Calculated properties

Experimentally, Mg0.25Zn0.75Te (alloy, F-43m) has a band gap of 2.4 eV (UV-vis-NIR transmittance). PBEsol0 gives ordered Mg0.25Zn0.75Te (P-4m2) a computed energy band gap of 2.9 eV.
PBEsol+D3 predicts that GaAl2PAs2 (P3m1) (+1.2% (0001) biaxial strain) has a computed energy band gap of 1.2 eV.
Measurements on Au2Al (phase not stated) find a band gap of 0 eV (metallic, no gap). r²SCAN-L gives Au2Al (P-62m) a computed energy band gap of 0.0 eV.
HSE06 hybrid DFT predicts that WMo2 (Cmcm) has a computed energy band gap of 0.0 eV.